| Compound | Symmetry | Case | Functional | Remark | Result | expt. |
|---|---|---|---|---|---|---|
| CMo6N3Ti2 | C2 | neutral Va_Mo (next to 3 N), 36-atom cell, from the pure elements | PBEsol | - | ΔEf 2.73 eV | - |
| TaNb2W2Mo | Amm2 | (010) surface, 4.5 Å film | HSE06 | - | theoretical VBM–CBM gap 0.00 eV | - |
| Ag2S2Sr | I4_1/amd | neutral Va_Ag, 30-atom cell, from the pure elements | r2SCAN | - | ΔEf 1.30 eV | - |
| pyrochlore Lu2Ge2O7 | Fd-3m | - | PBEsol | - | atomic volume 10.8 Å³/atom | Lu2Ge2O7 (P41212): volume = 12.43 Å³/atom (diffraction) |
| Ag5La | P6/mmm | Cu_Ag (6-fold site), 1 in 30 | r2SCAN | - | unit cell dimension a 5.593 angstrom; c 4.665 angstrom; doped-site bond distance d_avg, averaged over the 6 nearest neighbours 2.757 angstrom; change in average atomic volume -0.836 % | - |
| ordered Ag7Sn0.5Ge0.5 | Amm2 | neutral Va_Ag (site 5 of 7), 32-atom cell | r²SCAN-L | - | mean density of states in a window of roughly ±0.4 eV centred on EF 0.302 states/eV per atom | - |
| CsKS | P4/nmm | (100) surface plane, 10.1 Å film | LDA | - | E_vac − E_VBM 3.17 eV | - |
| Ca3Cu2Mg2P4 | P-3m1 | neutral Va_P (7-fold site), 33-atom cell | HSE06 | doubtful | total magnetic moment per cell 0.500 μ_B; largest local magnetic moment (spin contribution) 0.016 μ_B | - |
| MoIr2Rh4Ga | P4/mmm | - | PET-MAD-S 1.6 (machine-learned potential) | - | bulk modulus B 252 GPa | - |
| Co3PdPt | R3m | - | PBEsol | - | theoretical VBM–CBM gap 0.00 eV | - |
| GeSiO4 | P21/c | (001) surface, 9.4 Å film | r2SCAN | - | CBM depth below vacuum 4.14 eV | - |
| Pb3Se5Sn2 | - | thin film exposing the (010) face, about 9 Å thick ({100} on the underlying cubic axes), with Ge for the outermost Sn | r2SCAN | - | CBM depth below vacuum 3.85 eV | - |
| ordered Cd0.5Zn0.5Se0.875Te0.125 | Pm | neutral Va_Se (site 5 of 7), 32-atom cell, from the pure elements | PBEsol | - | ΔEf 2.64 eV | - |
| Cu5Pt6 | P1 | Co_Cu (site 4 of 5), 1 in 15 | MACE-MPA-0 (machine-learned potential) | - | energy of substitution 0.38 eV | - |
| Hf5Zn | P4/mmm | (110) surface plane, 4.4 Å film | r2SCAN | - | average nearest-neighbor distance ⟨dNN⟩ 2.873 angstrom; geometric slab thickness excluding atomic radii 2.212 angstrom; smallest interatomic separation 2.806 angstrom | - |
| Pd2Zn2Zr | P4/mbm | (101) surface plane, 10.6 Å film | rev-vdW-DF2 | - | mean density of states in a window of roughly ±0.2 eV centred on EF 0.630 states/eV per atom | - |